First-principles data

CoBi2O6 (P-31m), +1.6% uniaxial strain along [0001] by DFT-PBEsol → total magnetic moment per atom 0.33 Bohr magnetons per atom
MgTiFe4 (F-43m) by PBEsol+SOC (remark: doubtful) → total magnetic moment per atom 0.99 Bohr magnetons per atom
NiCu2Al (F-43m), on the lattice of PtCu2Al by DFT-r2SCAN → total magnetic moment per atom 0.00 Bohr magnetons per atom
tetragonal Sc2CrN3 (I4/mmm, tetragonal), on the lattice of Sc2TiN3 by MN15-L → total magnetic moment per atom 0.50 Bohr magnetons per atom
monoclinic PrAlSe2 (Pm, monoclinic), on the lattice of PrGaSe2 by DFT-PBEsol → total magnetic moment per atom 0.51 Bohr magnetons per atom
tetragonal ErTeF (P4/nmm, tetragonal) by HSE12s → total magnetic moment per atom 0.90 Bohr magnetons per atom
orthorhombic VWO5 (Amm2, orthorhombic) by DFT-PBEsol → total magnetic moment per atom 0.11 Bohr magnetons per atom
orthorhombic Ni2Pd7 (Fmmm, orthorhombic) by DFT-PBEsol (remark: doubtful: two programs disagree under PBEsol) → total magnetic moment per atom 0.44 Bohr magnetons per atom
cubic Ni (Pm-3n, cubic) by DFT-r2SCAN → total magnetic moment per atom 0.69 Bohr magnetons per atom; vs experiment: Ni (fcc, Fm-3m): saturation moment per atom = 0.6 μB
tetragonal Fe2CoGe (P4/mmm, tetragonal) by r2SCAN+SOC → total magnetic moment per atom 1.61 Bohr magnetons per atom; vs experiment: Fe2CoGe (F-43m): saturation moment per atom = 1.35 μB (polycrystal, 5 K, SQUID magnetometry at 5 T)
VFeRhPt (Pmmm), +1% uniaxial strain along [001], other dimensions held by optB88-vdW (remark: doubtful) → total magnetic moment per atom 0.43 Bohr magnetons per atom
ThCr2Si2-type GdIr2Si2, +1% biaxial strain in the (001) plane by LDA+U → total magnetic moment per atom 0.00 Bohr magnetons per atom
SrMn2Sb2 (P-3m1) by DFT-HSE06 (remark: not the ground state; doubtful: it relaxed to a cell whose proportions differ from the given one's by over 8%) → total magnetic moment per atom 2.00 Bohr magnetons per atom
cubic Ti2MnRu (Fm-3m, cubic) by WC → total magnetic moment per atom 0.09 Bohr magnetons per atom
tetragonal FePt2Ni (P4/mmm, tetragonal), +1% biaxial strain in the (001) plane, other dimensions held by DFT-PBEsol → total magnetic moment per atom 1.18 Bohr magnetons per atom
triclinic CuSnF6 (P-1, triclinic), -4.5% uniaxial strain along [010] by r2SCAN+rVV10 → total magnetic moment per atom 0.12 Bohr magnetons per atom
hexagonal CoNiP (P-62m, hexagonal), on the lattice of RhNiP by DFT-HSE06 → total magnetic moment per atom 0.45 Bohr magnetons per atom
rhombohedral TiO3 (R-3m, rhombohedral) by DFT-r2SCAN (remark: doubtful) → total magnetic moment per atom 0.50 Bohr magnetons per atom
pyrochlore Lu2V2O7 (Fd-3m, cubic), at 12 GPa by r2SCAN-L → total magnetic moment per atom 0.18 Bohr magnetons per atom; vs experiment: Lu2V2O7 (pyrochlore, Fd-3m) at ambient pressure: saturation moment per atom = 0.169 μB (4.2 K)
Y2TiNbGe2 (P-4m2) by DFT (LDA) → total magnetic moment per atom 0.00 Bohr magnetons per atom
FeCd2Ag (P4/mmm), +2% biaxial strain in the (001) plane by HSE12s → total magnetic moment per atom 0.82 Bohr magnetons per atom
orthorhombic CuSiO3 (Pmma, orthorhombic), -0.5% biaxial strain in the (001) plane by r2SCAN-L (remark: not the ground state) → total magnetic moment per atom 0.20 Bohr magnetons per atom
VTe2 (P-3m1), +2.4% shear strain between [1-100] and [0001] by DFT (LDA) → total magnetic moment per atom 0.00 Bohr magnetons per atom
tetragonal Pd2Ni (I4/mmm, tetragonal), +2% uniaxial strain along [001] by DFT-HSE06 → total magnetic moment per atom 0.60 Bohr magnetons per atom